DFT results

Within r2SCAN meta-GGA, cubic K3AsS4 (space group I-43m, no. 217) is found to have a calculated band gap of 2.43 eV.
Within r2SCAN meta-GGA, tetragonal RbSiO (space group I4/mmm, no. 139) is found to have a formation energy of -1.01 eV/atom.
Mn2AlB2 MAB phase (space group Cmmm) was studied in PET-OMat-S (machine-learned potential), where its volume equals 9.0 Å³/atom. Measurements on it find a volume of 9.35 Å³/atom (diffraction).
Within EAM (force field), trigonal CuPd2Pt3 (space group P-3m1, no. 164) is found to have a shear modulus (Hill average) of 61.91 GPa, a Young's modulus (Hill average) of 171.1 GPa, an elastic constant C11 of 362.7 GPa, an elastic constant C12 of 212.5 GPa, an elastic constant C13 of 181.2 GPa and an elastic constant C33 of 310.7 GPa.
Within r2SCAN meta-GGA, rhombohedral AlIn2TiO6 (space group R3, no. 146) (+2% biaxial strain in the (0001) plane) is found to have a lattice constant a of 5.359 Å, a lattice constant c of 13.46 Å, a density of 5.957 g/cm³, a mean distance to the nearest neighbour of 1.997 Å, a shortest distance from In to its first shell of neighbours of 2.147 Å and a longest distance from In to its first shell of neighbours of 2.328 Å.
Ba2MgSO6 (space group Fm-3m) was studied in SevenNet-0 (machine-learned potential), where its formation energy equals -2.00 eV/atom.
orthorhombic Ru3Ta (space group Pmm2, no. 25) was studied in DFT (PBEsol), where its formation energy equals -0.10 eV/atom.
Within BLYP, HfTi2Ga4 (space group Immm) is found to have a density of states within about 0.2 eV of the Fermi level of 0.487 states/eV per atom.
monoclinic NiPd2Fe (space group P2/m, no. 10) (at 12 GPa) was studied in vdW-DF-C09, where its volume equals 12.4 Å³/atom.
Within r2SCAN meta-GGA, cubic GaCoRuNb (space group F-43m, no. 216) (on the lattice of NbRuCoAl) is found to have an elastic Debye temperature of 395.8 K.
tetragonal CoRhMo2 (space group P4/mmm, no. 123) was studied in MACE-MPA-0 (machine-learned potential), where its shear modulus (Hill average) equals 124.0 GPa, its Young's modulus (Hill average) equals 321.2 GPa, its elastic constant C11 equals 465.1 GPa, its elastic constant C12 equals 156.1 GPa, its elastic constant C13 equals 181.4 GPa and its elastic constant C33 equals 387.6 GPa.
monoclinic HfCa3Sr3O8 (space group C2/m, no. 12) (+2% uniaxial strain along [001]) was studied in r2SCAN meta-GGA, where its calculated smallest direct gap equals 4.423 eV.